{"formula": "GaAl6As7", "sg": "R3m", "xc": "DFT-PBEsol", "formation energy per atom [eV atom⁻¹]": -0.42}
{"formula": "AgZn2AlS4", "sg": "I-42m", "xc": "optB88-vdW", "remark": "doubtful: it includes the strain energy of another functional's geometry", "formation energy per atom [eV atom⁻¹]": -0.94}
{"formula": "Al2N", "sg": "R-3m", "xc": "r2SCAN+rVV10", "remark": "doubtful: it includes the strain energy of another functional's geometry", "formation energy per atom [eV atom⁻¹]": -0.72}
{"formula": "Ca4GaSn", "sg": "P4/mmm", "xc": "DFT-HSE06", "remark": "doubtful: it includes the strain energy of another functional's geometry", "formation energy per atom [eV atom⁻¹]": -0.42}
{"formula": "Sc4Au3", "sg": "R-3m", "xc": "DFT-HSE06", "remark": "doubtful: it includes the strain energy of another functional's geometry", "formation energy per atom [eV atom⁻¹]": -0.67}
{"formula": "ZrRuNiGa", "sg": "F-43m", "xc": "DFT-r2SCAN", "formation energy per atom [eV atom⁻¹]": -0.53}
{"formula": "Ti2Ge", "sg": "I4/mcm", "xc": "MACE-MPA-0 (machine-learned potential)", "formation energy per atom [eV atom⁻¹]": -0.55}
{"formula": "VRh", "sg": "Cmcm", "xc": "r2SCAN+SOC", "formation energy per atom [eV atom⁻¹]": -0.44}
{"formula": "Pd3Sn", "sg": "Pmmn", "xc": "r2SCAN+SOC", "remark": "doubtful: it includes the strain energy of another functional's geometry", "formation energy per atom [eV atom⁻¹]": -0.48}
{"formula": "HfTiZnCu", "sg": "P4mm", "xc": "DFT-r2SCAN", "formation energy per atom [eV atom⁻¹]": -0.15}
{"formula": "PbV2O6", "sg": "C2/m", "xc": "vdW-DF2", "formation energy per atom [eV atom⁻¹]": -2.46, "experiment": "PbV2O6 (Pnma): formation enthalpy = -1842 kJ/mol (room-temperature solution calorimetry)"}
{"formula": "Ca3Sr3As4P2", "sg": "P-62m", "xc": "DFT-r2SCAN", "formation energy per atom [eV atom⁻¹]": -1.27}